Experimentally, Ta (Im-3m) has a bulk modulus of 200 GPa (bcc). Within GGA-PBEsol, Ta (space group Im-3m) is found to have a compression modulus of 211 GPa.

Within PET-OMat-S (machine-learned potential), cobalt chromium telluride (CoCrTe<sub>4</sub>) (space group No. 14) is found to have an arithmetic mean of the Voigt and Reuss shear moduli of 55.67 GPa, a Young's modulus (Voigt–Reuss–Hill average) of 135.6 GPa, a Poisson's ratio (Hill) of 0.217, a polycrystalline longitudinal sound velocity of 4.465 km s⁻¹, an isotropic aggregate V<sub>S</sub> of 2.683 km s⁻¹ and an elastic Debye temperature θ<sub>D</sub> of 314.2 K.

As<sub>3</sub>Ga<sub>5</sub>InP<sub>3</sub> (space group No. 6) (uniaxially strained by +3% along [001], zero transverse strain) was studied in GGA-PBEsol, where its theoretical band-gap energy equals 0.31 eV.

Within GGA-PBE, CN<sub>2</sub>NbTa<sub>2</sub> (space group No. 46) is found to have an average volume per atom of 11.8 Å³ per atom.

A two-dimensional crystal of Bi<sub>2</sub>GeTe<sub>4</sub> was studied in revPBE (remark: doubtful), where its VBM depth below vacuum equals 4.55 eV.

Within GGA-PBE, BaCoOSe (space group Cmcm) is found to have a magnetic moment per atom of 0.74 Bohr magnetons per atom.

Cu2Sc2S3Se (space group C2) (-3% uniaxial strain along [100], other dimensions held) was studied in GGA-PBEsol, where its average nearest-neighbour interatomic distance equals 2.311 Å, its shortest Cu–neighbor distance in the first coordination shell equals 2.247 Å and its maximum distance from Cu to its first-shell neighbors equals 2.410 Å.

When Ir (Fm-3m) is measured, the C44 is 256 GPa (single crystal, 300 K), the Poisson's ratio is 0.26 (fcc, 293 K), the longitudinal speed of sound is 5.38 km/s (298 K), the transverse speed of sound is 3050 m/s (fcc) and the Debye temperature is 420 K (low-temperature value). Within GGA-PBE, fcc Ir is found to have an elastic constant C<sub>44</sub> of 266.6 GPa, a Poisson's ratio (Hill) of 0.233, a polycrystalline longitudinal sound velocity of 5.463 km s⁻¹, an isotropic aggregate V<sub>S</sub> of 3.222 km s⁻¹ and an elastic Debye temperature θ<sub>D</sub> of 436.8 K.

In the lab, P2Ru (Pnnm) shows a volume of 14.42 Å³/atom (diffraction). Within MACE-MPA-0+D3(BJ) (machine-learned potential), marcasite-type P<sub>2</sub>Ru is found to have an average volume per atom of 14.3 Å³ per atom.

FMnSbSr (space group No. 129) was studied in r²SCAN, where its largest local spin magnetic moment μ<sub>spin</sub> equals 4.096 μB.

Within HSE03, As<sub>5</sub>GaIn<sub>5</sub>P (space group No. 156) (+1.5% (0001) biaxial strain) is found to have a theoretical min. direct gap of 0.290 eV.

CoGeNiSi (space group No. 6) (+1% (001) biaxial strain) was studied in PET-OMat-S (machine-learned potential), where its E(ε) − E(0) equals 1.814 meV/atom and its mean in-plane stress (negative in compression) equals 2.324 GPa.

tin nitride (Sn<sub>3</sub>N<sub>4</sub>) (space group No. 159) was studied in GGA-PBE (remark: doubtful: the gap is so narrow that the bands may be inverted), where its m<sub>h</sub>* (harmonic average over directions) equals 1.528 m_e.

Within r²SCAN, FeSi-type RuSi (space group P213) is found to have a Poisson's ratio (Hill) of 0.283, a polycrystalline longitudinal sound velocity of 6.726 km s⁻¹, an isotropic aggregate V<sub>S</sub> of 3.698 km s⁻¹ and an elastic Debye temperature θ<sub>D</sub> of 521.3 K.

Within GGA-PBEsol, lead hafnium zirconium oxide (Pb<sub>3</sub>HfZr<sub>2</sub>O<sub>9</sub>) (space group No. 156) (+3% (0001) biaxial strain) is found to have an average volume per atom of 14.9 Å³ per atom.

Within r²SCAN, Fe6PdNi (space group P4/mmm) (-4.5% biaxial strain in the (001) plane) is found to have a magnetic moment per atom of 2.24 Bohr magnetons per atom.

hexagonal Br<sub>3</sub>La (-1.2% (0001) biaxial strain) was studied in GGA-PBEsol, where its E(ε) − E(0) equals 0.999 meV/atom and its mean in-plane stress (negative in compression) equals -0.408 GPa.

Within GGA-PBEsol, LuYOsZn (space group F-43m) is found to have a compression modulus of 113 GPa.

Within r2SCAN+D3(BJ), Sn2CO6 (space group C222) is found to have an average electron effective mass of 0.42 m_e.

MoSeTe (space group P-3m1) was studied in HSE, where its theoretical band-gap energy equals 0.87 eV.

Within GGA-PBEsol, silver antimonide (Ag<sub>3</sub>Sb) (space group No. 221) (P = 15 GPa) is found to have a DOS near E<sub>F</sub> (about ±0.2 eV) of 0.268 states/eV per atom.

hafnium tantalum niobium carbide (Hf<sub>2</sub>TaNbC<sub>4</sub>) (space group No. 12) ((001) biaxial strain, ε<sub>∥</sub> = -1.5%, ε<sub>⊥</sub> = 0) was studied in PET-OMat-S (machine-learned potential), where its E(ε) − E(0) equals 11.50 meV/atom and its mean in-plane stress (negative in compression) equals -10.75 GPa.

In experiments on unstrained FeCo (phase not stated), the band gap is 0 eV (metallic, no gap). Within GGA-PBE, the Fe-Co compound FeCo (space group No. 166) (same cell size and shape as FePd) is found to have a theoretical band-gap energy of 0.00 eV.

AsLi<sub>3</sub>O<sub>4</sub> (space group No. 139) was studied in GGA-PBE, where its average electron effective mass equals 1.08 m_e.

Mo<sub>2</sub>S<sub>3</sub>Se (space group No. 25) was studied in PBE+D3(BJ), where its maximum distance from Mo to its first-shell neighbors equals 2.522 Å.

niobium titanium silicide (NbTiSi<sub>4</sub>) (space group No. 12) (+0.75% (001) biaxial strain) was studied in PET-OMat-S (machine-learned potential), where its E(ε) − E(0) equals 1.181 meV/atom and its mean in-plane stress (negative in compression) equals 1.694 GPa.

Within PBE0@PBE, cadmium zinc indium oxide (CdZnIn<sub>4</sub>O<sub>8</sub>) (space group No. 216) is found to have a theoretical min. direct gap of 3.440 eV.

Within MACE-MPA-0+D3(BJ) (machine-learned potential), indium lutetium oxide (InLuO<sub>3</sub>) (space group No. 155) (same cell size and shape as GaLuO<sub>3</sub>) (remark: without LO-TO splitting) is found to have a highest phonon wavenumber at q = 0 (without LO–TO splitting) of 728 cm^-1.

Within HSE06@PBE, AlBN<sub>2</sub> (space group No. 156) ((0001) biaxial strain, ε<sub>∥</sub> = +2%, ε<sub>⊥</sub> = 0) is found to have a theoretical band-gap energy of 5.71 eV.

Br<sub>2</sub>N<sub>2</sub>Sr<sub>2</sub>Ti (space group No. 139) (+0.8% uniaxial strain parallel to [001]) was studied in GGA-PBEsol, where its average volume per atom equals 19.7 Å³ per atom.

Within GLLB-SC, HfO<sub>9</sub>Pb<sub>3</sub>TiZr (space group No. 156) (+2% (0001) biaxial strain) is found to have a m<sub>h</sub>* (harmonic average over directions) of 0.854 m_e.

the Y-Ti-Fe compound YTiFe<sub>4</sub> (space group No. 216) (same cell size and shape as YHfFe<sub>4</sub>) was studied in GGA-PBE (remark: doubtful), where its magnetic moment per atom equals 1.00 Bohr magnetons per atom.